{"compound": "FeSi-type AuBe", "method": "DFT (r2SCAN)", "shear modulus G [GPa]": 49, "modulus of elasticity in tension [GPa]": 134}
{"compound": "Y2PtAs2", "space_group": "P63/mmc", "method": "DFT (r2SCAN)", "shear modulus G [GPa]": 48, "modulus of elasticity in tension [GPa]": 125}
{"compound": "delafossite cuprous ferrite", "method": "r²SCAN+U+rVV10", "shear modulus G [GPa]": 49, "modulus of elasticity in tension [GPa]": 134}
{"compound": "Cu4MnFe3In8O20", "space_group": "Pmm2", "method": "r²SCAN+U", "shear modulus G [GPa]": 46, "modulus of elasticity in tension [GPa]": 127}
{"compound": "TaNiAs", "space_group": "Pnma", "method": "DFT (r2SCAN)", "shear modulus G [GPa]": 75, "modulus of elasticity in tension [GPa]": 200}
{"compound": "yttrium ruthenate", "space_group": "Fd-3m", "method": "DFT (r2SCAN)", "shear modulus G [GPa]": 97, "modulus of elasticity in tension [GPa]": 251}
{"compound": "Lu2CuFeO5", "space_group": "P-6m2", "method": "r²SCAN+U", "shear modulus G [GPa]": 46, "modulus of elasticity in tension [GPa]": 126}
{"compound": "MnV11N6H2", "space_group": "Imm2", "method": "DFT (r2SCAN)", "shear modulus G [GPa]": 121, "modulus of elasticity in tension [GPa]": 301}
{"compound": "ScCoPd2", "space_group": "P4/mmm", "method": "DFT (PBEsol)", "shear modulus G [GPa]": 71, "modulus of elasticity in tension [GPa]": 187}
{"compound": "Ca2CrMn2P2O2", "space_group": "I4/mmm", "method": "DFT (r2SCAN)", "shear modulus G [GPa]": 65, "modulus of elasticity in tension [GPa]": 151}
{"compound": "YRh2Pt4AuAl4", "space_group": "I4/mmm", "method": "DFT (r2SCAN)", "shear modulus G [GPa]": 54, "modulus of elasticity in tension [GPa]": 147}
{"compound": "alpha-copper pyrophosphate", "method": "r²SCAN+rVV10", "shear modulus G [GPa]": 52, "modulus of elasticity in tension [GPa]": 131}
{"compound": "dinickel silicide", "space_group": "P-62m", "method": "DFT (r2SCAN)", "shear modulus G [GPa]": 79, "modulus of elasticity in tension [GPa]": 212, "experimental value": "Ni2Si (Pnma): Young's modulus 160.88 GPa"}
{"compound": "Pt3HgCd2", "space_group": "Cmmm", "method": "DFT (r2SCAN)", "shear modulus G [GPa]": 48, "modulus of elasticity in tension [GPa]": 130}
{"compound": "pentatitanium trisilicide", "space_group": "P63/mcm", "method": "DFT (r2SCAN)", "shear modulus G [GPa]": 103, "modulus of elasticity in tension [GPa]": 250, "experimental value": "shear modulus 96 GPa (single crystal, Hill average of elastic constants measured by resonance), Young's modulus 225 GPa (Mn5Si3 type)"}
{"compound": "CeBN", "space_group": "Cmcm", "method": "DFT (r2SCAN)", "shear modulus G [GPa]": 116, "modulus of elasticity in tension [GPa]": 279}